First-principles data

At the r²SCAN+U level, FeSbO3 (#8) shows a volume of 13.7 Å³/atom.

According to r²SCAN, Ba5Hg3 (#193) has a volume of 42.8 Å³/atom.

At the r²SCAN+rVV10 level, Rb10Ag3O4 (#166) shows a volume of 27.0 Å³/atom.

At the r²SCAN level, orthorhombic distrontium germanide (#62) shows a volume of 33.7 Å³/atom. Measurements on it find a volume of 33.67 Å³/atom (diffraction).

According to r²SCAN, Sr10O(AsO4)6 (#174) has a volume of 15.9 Å³/atom.

According to r²SCAN, BiInP2S6 (R3) has a volume of 26.7 Å³/atom.

At the r²SCAN level, Mo3AlGe5 (C2) shows a volume of 15.0 Å³/atom.

According to r²SCAN+rVV10, LuNbO3 (#46) has a volume of 12.2 Å³/atom.

At the optB88-vdW level, InTiGePSe6 (#146) shows a volume of 25.8 Å³/atom.

According to r²SCAN, Bi2O3 (I-43d) has a volume of 21.9 Å³/atom. In experiments on Bi2O3 (P-421c), the volume is 16.91 Å³/atom (diffraction).

At the rev-vdW-DF2 level, WAlP2S (P-3m1) shows a volume of 18.3 Å³/atom.

According to r²SCAN, GaAlS3 (#9) has a volume of 22.0 Å³/atom.

According to PBE0, NaScTi2O6 (P21/m) has a volume of 13.3 Å³/atom.

According to GGA-PBEsol, CaMo2C3 (P63/mmc) has a volume of 11.4 Å³/atom.

At the r²SCAN level, stannite Cu2HgGeS4 shows a volume of 19.9 Å³/atom. In experiments on Cu2HgGeS4 (I-42m), the volume is 19.84 Å³/atom (diffraction).

According to r²SCAN+rVV10, Ba4In8Ge15 (#146) has a volume of 26.3 Å³/atom.

According to r²SCAN, Ba2Pb2ZrO6 (#148) has a volume of 21.4 Å³/atom.

At the r²SCAN level, IrPt3Cu4As (#38) shows a volume of 14.0 Å³/atom.

At the r²SCAN level, Ba3BiN6 (#200) shows a volume of 31.3 Å³/atom.

According to r²SCAN, Zr4RhN2 (I4/mmm) has a volume of 15.3 Å³/atom.

At the r²SCAN+rVV10 level, Ω-U2Mo shows a volume of 17.8 Å³/atom.

At the r²SCAN level, Ti3Mn2Ni5Sb5 (#44) shows a volume of 17.2 Å³/atom.

At the r²SCAN level, Ta2WMoN2 (#99) shows a volume of 12.4 Å³/atom.

At the GGA-PBEsol level, Sn2AsTe (#166) shows a volume of 26.8 Å³/atom.